First-principles data

In experiments on NaO (P-62m), the volume is 12.48 Å³/atom (diffraction). Within r2SCAN+D4, NaO (C2/m) is found to have a volume per atom of 13 Å³/atom.
Within r2SCAN, In$_3$Ga$_2$P$_3$Sb$_2$ (#160) is found to have a volume per atom of 27 Å³/atom.
Within BLYP, InZrAg (#194) is found to have a volume per atom of 22 Å³/atom.
Within PBEsol, Cs$_3$Au$_3$P$_2$ (#166) (uniaxial [11$\bar{2}$0] strain of +2.25%) is found to have a volume per atom of 31 Å³/atom.
Measurements on unstrained AgInTe2 (I-42d) find a volume of 33.02 Å³/atom (diffraction). Within r2SCAN+rVV10, AgInTe2 (I-42d) (+0.75% uniaxial strain along [110]) is found to have a volume per atom of 34 Å³/atom.
Cu$_2$MnSnTeSe$_3$ (#8) was studied in HSE06, where its volume per atom equals 26 Å³/atom.
Ba2CdB2O6 (C2/m) (+1% uniaxial strain along [010]) was studied in PET-OMat-S (machine-learned potential), where its volume per atom equals 14 Å³/atom.
Within HSE06, In$_2$Ti$_2$O$_7$ (#12) (-1% (001) biaxial strain) is found to have a volume per atom of 14 Å³/atom.
YZr$_3$Co$_6$Al$_2$ (#160) was studied in r2SCAN, where its volume per atom equals 15 Å³/atom.
Within r2SCAN, dizirconium carbide (#136) is found to have a volume per atom of 17 Å³/atom.
Within SevenNet-0 (machine-learned potential), Ge7C (Cm) (remark: doubtful: it relaxed to a cell whose proportions differ from the given one's by over 8%) is found to have a volume per atom of 20 Å³/atom.
In the lab, SrAl2O4 (P21) shows a volume of 13.71 Å³/atom (diffraction). strontium aluminate (#5) was studied in MACE-MPA-0 (machine-learned potential), where its volume per atom equals 14 Å³/atom.
Within r2SCAN-L, FeCd$_2$Ag (#123) (+1% (001) biaxial strain) is found to have a volume per atom of 18 Å³/atom.
Within MACE-MPA-0 (machine-learned potential), HfPd$_2$O$_6$ (#162) is found to have a volume per atom of 12 Å³/atom.
TiNH (#216) was studied in PBEsol+U, where its volume per atom equals 8 Å³/atom.
BaLiSi (P63/mmc) was studied in PET-OMat-S (machine-learned potential) (remark: doubtful: it relaxed to a cell whose proportions differ from the given one's by over 8%), where its volume per atom equals 29 Å³/atom.